Au3InBi [P3m1, #156] ((0001)-plane biaxial strain: +1%) was studied in DFT (PBEsol), where its V/N equals 22.6 Å3/atom.
Within SOGGA11, ordered PbS0.625Se0.125Te0.25 [P2/m, #10] (+1.5% uniaxial deformation along [001]) is found to have a V/N of 28.1 Å3/atom.
MoGeO2 [P3m1, #156] was studied in DFT-LDA, where its V/N equals 11.6 Å3/atom.
In2Sc3GaN6 [Pm, #6] was studied in r2SCAN meta-GGA, where its V/N equals 11.6 Å3/atom.
Within LAK, MgNi2Ga [Fm-3m] is found to have a V/N of 13.0 Å3/atom.
PtS2 [R-3m, #166] (at a pressure of 8 GPa) was studied in vdW-DF2, where its V/N equals 20.7 Å3/atom. When PtS2 (P-3m1) at ambient pressure is measured, the volume is 18.26 Å³/atom (diffraction).
Within r2SCAN meta-GGA, Ti3MoAl2 [P4/mmm, #123] is found to have a V/N of 16.1 Å3/atom.
Within MACE-MPA-0 (machine-learned potential), CoGaGe [P4/nmm, #129] ((001)-plane biaxial strain: +1.2%) is found to have a V/N of 14.6 Å3/atom.
InS [I4/mmm, #139] was studied in TM, where its V/N equals 21.8 Å3/atom. Measurements on InS (Pnnm) find a volume of 23.29 Å³/atom (diffraction).
Within DFT (PBEsol), NiAg8In5 [Amm2, #38] (at a pressure of 20 GPa) is found to have a V/N of 15.7 Å3/atom.
Within DFT (PBEsol), Mg4Sn3 [Immm] (at 0.5 GPa) is found to have a V/N of 22.8 Å3/atom.
Within PET-MAD-S 1.6 (machine-learned potential), NaIn3 [Pm-3m, #221] is found to have a V/N of 25.1 Å3/atom.
K2PdSe2 [Cmc2_1, #36] was studied in DFT (PBEsol), where its V/N equals 27.3 Å3/atom.
RuCoIr6 [P4/mmm] (at 10 GPa) was studied in DFT (PBEsol), where its V/N equals 13.2 Å3/atom.
MoSnSe4 [Imm2, #44] was studied in rev-vdW-DF2, where its V/N equals 23.9 Å3/atom.
Ga7P2As2Sb3 [R3m, #160] was studied in r2SCAN meta-GGA, where its V/N equals 24.6 Å3/atom.
ScGe2 [Cmcm] (-1.6% biaxial strain in the (001) plane) was studied in HISS, where its V/N equals 17.7 Å3/atom.
Within DFT (PBEsol), AlWTiHf2N5 [Imm2, #44] (+1% uniaxial deformation along [010]) is found to have a V/N of 10.2 Å3/atom.
Within PET-OMat-S (machine-learned potential), BaAg2GeSi [I4mm] is found to have a V/N of 22.8 Å3/atom.
Within rev-vdW-DF2, ordered CdSe0.5Te0.5 [P4/nmm, #129] is found to have a V/N of 25.8 Å3/atom.
Lu2Cu2SrPbSe6 [Amm2, #38] was studied in r2SCAN+rVV10, where its V/N equals 23.2 Å3/atom.
Within r2SCAN meta-GGA, Ba3W2O9 [R-3m] is found to have a V/N of 14.2 Å3/atom. As measured, Ba3W2O9 (R-3c) has a volume of 14.80 Å³/atom (diffraction).
Within r2SCAN+D3(BJ), Al9Tl3N2 [P-3m1] is found to have a V/N of 17.9 Å3/atom.
ordered PbTe0.5S0.5 [P4/mmm, #123] was studied in r2SCAN meta-GGA, where its V/N equals 31.1 Å3/atom.